AuAgMg2 (Fm-3m) was studied in PBE+D3(BJ), where its volume equals 17.2 Å³/atom.
Cs2NaAlCl6 (Fm-3m) (-1% biaxial strain in the (001) plane) was studied in SevenNet-l3i5 (machine-learned potential), where its volume equals 28.3 Å³/atom.
MnFe3 (R-3m) (-1% biaxial strain in the (11-20) plane) was studied in MEAM (force field), where its volume equals 11.7 Å³/atom.
Within PBE, Ga2NAs (P3m1) (-0.5% biaxial strain in the (10-10) plane) is found to have a volume of 17.3 Å³/atom.
CdInAlO4 (Imma) was studied in PBE, where its volume equals 12.5 Å³/atom.
Al8P2As3Sb3 (P3m1) was studied in PBE, where its volume equals 25.2 Å³/atom.
Ge3SiO8 (P2/m) (+0.8% biaxial strain in the (010) plane) was studied in rigid-ion Morse (force field), where its volume equals 9.2 Å³/atom.
WMoAl4 (F222) was studied in PBE, where its volume equals 15.4 Å³/atom.
Within LDA, cadmium monosulfide (CdS) (P-6m2) is found to have a volume of 19.8 Å³/atom. In experiments on CdS (F-43m), the volume is 24.81 Å³/atom (diffraction).
Within MACE-MPA-0 (machine-learned potential), YAl3O6 (C2/m) (+1.5% biaxial strain in the (001) plane) is found to have a volume of 11.9 Å³/atom.
Within r2SCAN, Si5Ge3 (P-43m) is found to have a volume of 21.1 Å³/atom.
AuTeI (P21/c) (-1.5% biaxial strain in the (010) plane) was studied in PBE+D3(BJ), where its volume equals 31.3 Å³/atom. Experiment gives unstrained AuTeI (P21/c) a volume of 32.36 Å³/atom (diffraction).
CdZnSSe (P3m1) was studied in rSCAN, where its volume equals 24.0 Å³/atom.
WGeSi (I4mm) (-2% biaxial strain in the (001) plane) was studied in PBE, where its volume equals 14.1 Å³/atom.
ReFeAs (P-62m) was studied in r2SCAN (remark: doubtful), where its volume equals 13.1 Å³/atom.
TaMnP (P4/nmm) was studied in PBE, where its volume equals 13.4 Å³/atom.
Ga8P7Sb (Cm) was studied in PET-OMat-S (machine-learned potential), where its volume equals 21.9 Å³/atom.
Within PBEsol, MgCdTe2 (I-42d) is found to have a volume of 33.6 Å³/atom.
Within PET-OMat-S (machine-learned potential), Fe6CoPt (P4/mmm) is found to have a volume of 12.3 Å³/atom.
Within PBE+U, LiAgCr2O4 (P63/mmc) is found to have a volume of 11.9 Å³/atom.
WTi4C5 (R-3m) (-0.75% biaxial strain in the (0001) plane) was studied in PET-OMat-S (machine-learned potential), where its volume equals 10.1 Å³/atom.
rhombohedral potassium metaniobate (R3m) (at 6 GPa) was studied in LDA, where its volume equals 12.0 Å³/atom. Measurements on KNbO3 (P4mm) at ambient pressure find a volume of 12.98 Å³/atom (diffraction).
Within PBE, TiWSi4 (Cmmm) is found to have a volume of 14.0 Å³/atom.
Within PBE, PdAuSn8 (C222) is found to have a volume of 25.5 Å³/atom.